DFT results

h-magnesium oxide in P6_3/mmc, 8 GPa by GGA-PBEsol -> mean atomic volume 10.5 Å3/atom; vs lab value: MgO (Fm-3m) at ambient pressure: volume 9.44 Å³/atom (diffraction)
vacancy-ordered double perovskite Cs2PbCl6 in Fm-3m, at 1.5 GPa by PET-OMat-S (machine-learned potential) -> mean atomic volume 31.3 Å3/atom; vs lab value: Cs2PbCl6 (Fm-3m) at ambient pressure: volume 31.57 Å³/atom (diffraction)
BaNb2O6Sr in Fm-3m by r²SCAN -> mean atomic volume 13.5 Å3/atom
Al2As2InP in I-4m2, 1 GPa by PW91 -> mean atomic volume 24.0 Å3/atom
Pt3Sn2Zn3 in Pmm2, (010) in-plane biaxial strain of -2% by PET-MAD-S 1.6 (machine-learned potential) -> mean atomic volume 17.0 Å3/atom
Ge2Sn in P3m1 by MACE-MPA-0 (machine-learned potential) -> mean atomic volume 27.0 Å3/atom
As2In3Sb in I-4m2 by GGA-PBEsol -> mean atomic volume 30.3 Å3/atom
TlBiTe2 in R-3m by PET-MAD-S 1.6 (machine-learned potential) -> mean atomic volume 35.7 Å3/atom